A Cl atom occupying a S lattice site (Cl$_{\mathrm{S}}$) (site 2 of 2) in rhombohedral ordered InSe$_{0.5}$S$_{0.5}$ [R3m] (on 1 of 8 sublattice sites) was studied in DFT (LDA) (remark: doubtful: the moment doesn't fit the electron count, so bands are partly filled on this k-mesh), where its calculated widest gap near the Fermi level equals 0.238 eV and its calculated gap between filled and empty levels equals 0.000 eV. Within HSE06@PBE, a neutral As-on-Ga antisite in Ga2AlAs3 [Imm2] (30-atom cell) is found to have a calculated widest gap near the Fermi level of 0.727 eV and a calculated gap between filled and empty levels of 0.727 eV. As measured, undoped GaP0.8As0.2 (alloy, F-43m) has a band gap of 2.06 eV (polycrystal, indirect, photovoltaic and luminescence). A Mg atom occupying a Ga lattice site (Mg$_{\mathrm{Ga}}$) (site 2 of 5) in monoclinic ordered GaP$_{0.8}$As$_{0.2}$ [Cm] (on 1 of 15 sublattice sites) was studied in DFT (LDA), where its calculated widest gap near the Fermi level equals 1.319 eV and its calculated gap between filled and empty levels equals 0.000 eV. An In atom occupying a Pb lattice site (In$_{\mathrm{Pb}}$) in rhombohedral Pb1 S2 Zn1 [R-3m] (biaxially strained by -4.5% in the ordered crystal's own (0001) plane, 1 out of 8) was studied in rev-vdW-DF2 (remark: doubtful: the moment doesn't fit the electron count, so bands are partly filled on this k-mesh), where its calculated widest gap near the Fermi level equals 0.675 eV and its calculated gap between filled and empty levels equals 0.000 eV. Within DFT-PBEsol, rhombohedral ordered In$_{0.5}$Al$_{0.5}$P$_{0.5}$As$_{0.5}$ [R3m] is found to have a calculated widest gap near the Fermi level of 0.822 eV and a calculated gap between filled and empty levels of 0.822 eV. monoclinic N6 Sc5 Y1 [C2/m] was studied in DFT-r2SCAN, where its calculated widest gap near the Fermi level equals 0.386 eV and its calculated gap between filled and empty levels equals 0.386 eV. Within DFT-PBE, rhombohedral ordered In$_{0.5}$Ga$_{0.5}$AlO$_3$ [R3] is found to have a calculated widest gap near the Fermi level of 3.110 eV and a calculated gap between filled and empty levels of 3.110 eV. Within DFT-PBE, ZrTi3O8 [Cm] is found to have a calculated widest gap near the Fermi level of 2.318 eV and a calculated gap between filled and empty levels of 2.318 eV. As measured, Ga0.25Al0.75N (alloy, P63mc) has a band gap of 5.2 eV (film, doped, 295 K, photoluminescence). An In atom occupying an Al lattice site (In$_{\mathrm{Al}}$) (site 1 of 3) in orthorhombic ordered Ga$_{0.25}$Al$_{0.75}$N [Pmc2$_1$] (on 1 of 12 sublattice sites) was studied in PBEsol0, where its calculated widest gap near the Fermi level equals 4.964 eV and its calculated gap between filled and empty levels equals 4.964 eV. A neutral O vacancy (V$_{\mathrm{O}}$) (next to 1 Cd and 3 Zn) in trigonal Cd1 O3 Zn2 [P3m1] (simulation box of 24 atoms) was studied in PBE0@PBE, where its calculated widest gap near the Fermi level equals 2.423 eV and its calculated gap between filled and empty levels equals 2.423 eV. Within DFT-HSE06, neutral antisite Se on the S sublattice (Se$_{\mathrm{S}}$) (site 3 of 3) in monoclinic ordered In$_2$S$_{2.5}$Se$_{0.5}$ [C2] (simulation box of 40 atoms) is found to have a calculated widest gap near the Fermi level of 1.151 eV and a calculated gap between filled and empty levels of 1.151 eV. Within PBE+D3, monoclinic ordered SnS$_{1.5}$Se$_{0.5}$ [P2/m] is found to have a calculated widest gap near the Fermi level of 0.895 eV and a calculated gap between filled and empty levels of 0.895 eV. Within DFT-PBEsol, an Al atom occupying a Zn lattice site (Al$_{\mathrm{Zn}}$) (next to 4 S) in tetragonal ordered ZnS$_{0.6}$Se$_{0.4}$ [I-4m2] (on 1 of 25 sublattice sites) is found to have a calculated widest gap near the Fermi level of 1.515 eV and a calculated gap between filled and empty levels of 0.000 eV. Within r2SCANh, orthorhombic O10 Ta3 V1 [Amm2] is found to have a calculated widest gap near the Fermi level of 2.960 eV and a calculated gap between filled and empty levels of 2.960 eV. Within DFT (LDA), K2MnV2O7 [P-421m] is found to have a calculated widest gap near the Fermi level of 0.964 eV and a calculated gap between filled and empty levels of 0.964 eV. In experiments on ZnS (phase not stated), the band gap is 3.8 eV (298 K). 15R-ZnS [R3m] was studied in DFT-PBE, where its calculated widest gap near the Fermi level equals 2.039 eV and its calculated gap between filled and empty levels equals 2.039 eV.